GGA-PBEsol gives SrZnF4 (P4/mmm) (remark: without LO-TO splitting) a highest Γ-point phonon frequency of 421 cm-1. GGA-PBEsol predicts that tetragonal C1 Hf1 N1 Ta1 (P4/mmm) (remark: without LO-TO splitting) has a highest Γ-point phonon frequency of 616 cm-1. GGA-PBE predicts that orthorhombic Ge2 N3 Na1 (Cmc2<sub>1</sub>) (uniaxial strain ∥ [010]: -1.5%) (remark: without LO-TO splitting) has a highest Γ-point phonon frequency of 868 cm-1. GGA-PBE predicts that trigonal Al5 In1 N6 (P31m) (remark: without LO-TO splitting) has a highest Γ-point phonon frequency of 741 cm-1. SevenNet-0 (machine-learned potential) gives rhombohedral C1 N1 Ta1 W1 (R3m) (remark: without LO-TO splitting) a highest Γ-point phonon frequency of 584 cm-1. SevenNet-0 (machine-learned potential) gives hexagonal Na2 O1 Se1 (P-6m2) (remark: without LO-TO splitting) a highest Γ-point phonon frequency of 790 cm-1. PET-OMAD-S (machine-learned potential) gives tetragonal Al2 K1 Na1 Te4 (I422) (uniaxial strain ∥ [001]: +1.5%) (remark: without LO-TO splitting) a highest Γ-point phonon frequency of 328 cm-1. PET-MAD-S 1.6 (machine-learned potential) predicts that tetragonal Ta2 Zr1 (I4/mmm) (uniaxial strain ∥ [001]: +1.5%) (remark: without LO-TO splitting) has a highest Γ-point phonon frequency of 143 cm-1. r²SCAN predicts that ScAlN2 (P3m1) (remark: without LO-TO splitting) has a highest Γ-point phonon frequency of 685 cm-1. Experimentally, unstrained CdCr2S4 (cubic spinel, Fd-3m) has a highest zone-centre phonon of 396 cm⁻¹ (single crystal, Raman scattering). GGA-PBE predicts that cadmium chromium sulfide thiospinel (-1% (001) biaxial strain) (remark: without LO-TO splitting) has a highest Γ-point phonon frequency of 371 cm-1. PET-OMat-S+D3(BJ) (machine-learned potential) predicts that GeSiO4 (Cmmm) (on the lattice of TiSiO4) (remark: without LO-TO splitting) has a highest Γ-point phonon frequency of 799 cm-1. GFN1-xTB (tight binding) gives WMo4S10 (Cm) (remark: without LO-TO splitting) a highest Γ-point phonon frequency of 418 cm-1.